Calculated properties

nickel monoaluminide (NiAl) (R-3m), started as C2/m / PET-OMAD-S (machine-learned potential) / bulk elastic modulus: 137 GPa; vs lab value: NiAl (Pm-3m): bulk modulus 158 GPa
RbOs2O6 (Fd-3m) / GGA-PBE / average DOS within approximately ±0.4 eV of the Fermi level: 0.608 states/eV per atom
Ba2TiSnO6 (P4/mmm), +1.5% biaxial strain in the (001) plane / RPBE / theoretical Eg: 2.0 eV
Ti3PtSi4 (Pm) / r²SCAN (remark: doubtful: it includes the strain energy of another functional's geometry) / formation energy: -0.6 eV atom⁻¹
ZrMn6Al3As3 (P-6m2) / GGA-PBEsol / average DOS within approximately ±0.4 eV of the Fermi level: 0.661 states/eV per atom / spin polarisation in the vicinity of the Fermi level: 13.66 % / maximum atom-resolved spin moment: 1.990 μ_B
WHfS4 (P-6m2), -1.6% biaxial strain in the (0001) plane / HSE (remark: doubtful: the step to a band edge, which was taken from another method's bands, may not hold here) / theoretical Eg: 0.0 eV
tungsten triselenide (WSe3) (Pm-3m) / GGA-PBEsol / volumetric mass density: 5.983 g/cm³ / mean distance to the closest neighbouring atom: 2.444 Å / unit cell dimension a: 4.888 Å / ⟨dNN⟩ (Se site, 2-fold coordination): 2.444 Å
NiAs-type magnesium selenide / rSCAN / formation energy: -1.4 eV atom⁻¹; vs lab value: MgSe (Fm-3m): formation enthalpy -293 kJ/mol (powder, tabulated experimental enthalpy)